crystal	space group	functional	result	experiment
ZnHfTeO₆	R3	r²SCANh	calculated E_g (direct) 4.68 eV; bandgap calculated with spin–orbit coupling (SOC) 4.64 eV; ρ_calc 7.15 g/cm³; signed distance to the hull of all other phases (positive above) 78 meV/atom	-
LuNi₃	R3̄m	PBE	highest magnetic moment on any atom 0.21 μB; net magnetization 0.10 T; abs((N_↑ − N_↓)/(N_↑ + N_↓)) at E_F 38 %; FM stabilisation energy against the most favourable competing order 2 meV per magnetic atom	-
MgVO₂(OH)₂	Cc	r²SCAN+D3	highest magnetic moment on any atom 0.77 μB; net magnetization 0.18 T	-
pyrargyrite silver thioantimonite	R3c	HSE06	calculated energy gap 1.31 eV	band gap 1.9 eV (approximate)
Mg₂V₂O₅(OH)₃	P1	r²SCAN+D3	highest magnetic moment on any atom 0.70 μB; net magnetization 0.09 T; FM stabilisation energy against the most favourable competing order 0.0 meV per magnetic atom	-
LiEu₂IrO₆	P2₁/c	PBE	net magnetic moment μ 1.00 μB per atom	-
TiVSn	I4/mmm	r2SCAN	volume per atom 17.7 Å3/atom	-
Na₆Ni₃Sn₇O₂₀	P1̄	r²SCAN+U	ρ_calc 5.25 g/cm³; signed distance to the hull of all other phases (positive above) 27 meV/atom	-
TaNbSi	Pnma	PBE	net magnetic moment μ 0.00 μB per atom	-
HgBF₄	C2/m	HSE06	ΔE_f -2.47 eV atom⁻¹	-
C₅H₈N₂BrCl	Cmcm	r²SCAN+D4	net magnetic moment μ 0.00 μB per atom	-
K₅AuSn₄	I4̄	r2SCAN	ρ_calc 3.65 g/cm³; signed distance to the hull of all other phases (positive above) 46 meV/atom; atomization energy per atom 2.40 eV atom⁻¹	-
Ba₂Pb₂Al₂O₇	P3̄	r2SCAN	ΔE_f -2.64 eV atom⁻¹	-
LaPdGa	I4₁md	r2SCAN	volume per atom 23.4 Å3/atom	-
Cd₂CrO₄	Fd3̄m	r²SCAN+U	ΔE_f -1.55 eV atom⁻¹	-
KSr2ClF4	P4mm	r2SCAN	ΔE_f -3.63 eV atom⁻¹	-
nickel diarsenide	C2/c	r2SCAN	ΔE_f -0.18 eV atom⁻¹	-
BiSb(BO₃)₂	P1	HSE06	calculated E_g (direct) 4.87 eV	-
NaTlGa₂Se₄	I422	r²SCAN+rVV10	volume per atom 24.4 Å3/atom	-
mercuric bromide	P4₂/mnm	r2SCAN	volume per atom 34.1 Å3/atom	HgBr2 (Cmc21): volume 32.73 Å³/atom (diffraction)
Ag₂AuI₃	Cmc2₁	r²SCAN+rVV10	modulus of elasticity in shear 5 GPa; E 15 GPa	-
Mn5ZrSi8O24	P2	r²SCAN+U+rVV10	ΔE_f -2.81 eV atom⁻¹	-
Ni₆BeSi₂	P6̄2m	PBE	net magnetic moment μ 0.00 μB per atom	-
KTcTlH9	R3	r2SCAN	net magnetic moment μ 0.00 μB per atom	-